Calculated properties

Q: What does PET-OMAD-S (machine-learned potential) give for cuprite Cu2O (+1.2% biaxial strain in the (111) plane)?
A: The strain energy Es is 0.403 meV atom⁻¹ and the direction-averaged in-plane stress σip (positive for tension) is 0.305 GPa.

Q: What does DFT (LDA) give for NiSi [F-43m] (at 12 GPa)?
A: The cell volume per atom is 15 Å^3/atom.
When NiSi (Pnma) at ambient pressure is measured, the volume is 12.10 Å³/atom (diffraction).

Task: estimate the DFT-PBEsol result for Li2GaAlO4 [C2/m] (-1.5% biaxial strain in the (010) plane) (remark: doubtful).
Answer: orientationally averaged effective hole mass (harmonic average) 1.628 m₀

Task: estimate the DFT-PBEsol result for Al3PAs2 [Imm2] (-1% uniaxial strain along [010]).
Answer: lattice parameter a 3.967 angstrom, lattice constant b 11.77 angstrom, cell parameter along the c axis 5.628 angstrom, ρ 3.308 g/cm3, mean NN distance 2.396 angstrom and shortest Al–neighbor distance in the first coordination shell 2.366 angstrom

Task: estimate the DFT-PBE result for FeMnPdNi [Pmmm] (-1% uniaxial strain along [010]).
Answer: longest center-to-vertex distance in the Mn coordination polyhedron 2.677 angstrom and average transverse strain 0.358 %

Task: estimate the DFT-r2SCAN result for ordered Ta0.5Nb0.5Co2 [F-43m] (remark: doubtful: it includes the strain energy of another functional's geometry).
Answer: formation enthalpy -0.1 eV/atom

Q: What does DFT-PBEsol give for an ultrathin sheet of AsSbSTe2 (+1.5% biaxial strain in its plane)?
A: The average electron effective mass is 0.09 m₀.

Task: estimate the DFT-PBEsol result for ZrTiO4 [Cmmm] (+1.6% biaxial strain in the (100) plane, other dimensions held).
Answer: calculated Eg 2.0 eV
In experiments on unstrained ZrTiO4 (alloy, Pbcn), the band gap is 3.65 eV (diffuse reflectance at room temperature).